BaAl2 (Fd-3m); LDA; ΔHf -0.29 eV per atom
LiIO₃ (Pmn2₁, No. 31); GW (G0W0@r²SCAN); computed bandgap energy 4.64 eV; vs experiment: LiIO3 (P63): band gap = 4.37 eV (room-temperature experimental gap)
YBaCuFeO₅ (P4mm, No. 99), uniaxial [001] strain of -1%; r²SCAN (remark: not the ground state); lowest zone-centre optic mode frequency (negative when imaginary) 91.49 1/cm
RuCu₂Al₂ intermetallic (Cm, No. 8); PBEsol; polycrystalline P-wave velocity 5.964 km/s; S-wave velocity of the polycrystalline material 3.102 km/s; Debye temperature ΘD from the average sound velocity 440.8 K
magnesium aluminum bismuth oxide Mg₂AlBiO₆ (R3, No. 146); r²SCAN (remark: without LO-TO splitting); highest-frequency Γ mode without LO–TO splitting 660 1/cm
Hg₂Ag₃ intermetallic (C2/m, No. 12), same cell size and shape as Au₂Ag₃; HSE06; electronic density of states near the Fermi level (within about 0.2 eV) 0.225 states/eV per atom
Y₄Te₃S₄ (C2/m, No. 12); r²SCAN; conduction-band effective mass 0.38 m_e
MgZr₆Al intermetallic (P4/mmm, No. 123); EAM (force field) (remark: without LO-TO splitting); highest-frequency Γ mode without LO–TO splitting 293 1/cm
Fr2Au6Se3S (Cm); PBEsol; ΔHf -0.39 eV per atom
LiAlS2 (I-42d); PBEsol; hole eff. mass (directional harmonic avg.) 0.702 m_e; Hill shear modulus 21.30 GPa; Young's modulus (Voigt–Reuss–Hill average) 55.62 GPa; C11 67.73 GPa; C12 30.97 GPa
yttrium silver selenide YAgSe₂ (P3̄m1, No. 164); PBEsol (remark: doubtful); static εr 24.0
sodium barium antimonide Na₄BaSb₂ (R3̄m, No. 166); PBEsol+D3(BJ); atomic volume 28.9 A^3/atom
bismuth scandium sulfide BiScS₃ (P2₁/m, No. 11); PBEsol; static εr 26.8
TaSnSe2 (P-6m2), -2.25% uniaxial strain along [1-100], other dimensions held; HSE06; computed bandgap energy 0.00 eV
In3AlAs2Sb2 (Cmm2), -0.5% uniaxial strain along [010]; SevenNet-l3i5 (machine-learned potential) (remark: without LO-TO splitting); highest-frequency Γ mode without LO–TO splitting 308 1/cm
HfAuAl (P-6m2); optPBE-vdW; ΔHf -0.55 eV per atom